crystal, space group, case, functional, volume per atom [A^3/atom], expt.
CSi7, #115, -, DFT (PBEsol), 17.3, -
Zn7S3Se4, #44, -1% biaxial strain in the (001) plane, DFT (PBEsol), 20.8, -
KSbF6, Fm-3m, +1.5% uniaxial strain along [001], PET-MAD-S 1.6+D3(BJ) (machine-learned potential), 22.9, -
Ga4Al3P4As3, #44, -, DFT-LDA, 20.9, -
BaBi2ZrO6, #146, -, MACE-MPA-0+D3(BJ) (machine-learned potential), 16.7, -
PtSe2, #166, -, rev-vdW-DF2, 21.6, PtSe2 (P-3m1): volume 20.18 Å³/atom (diffraction)
K2MnFCl4, #123, -, SevenNet-0 (machine-learned potential), 26.4, -
Cd3Be2Se4Te, #160, +2% uniaxial strain along [0001], r2SCAN meta-GGA, 25.4, -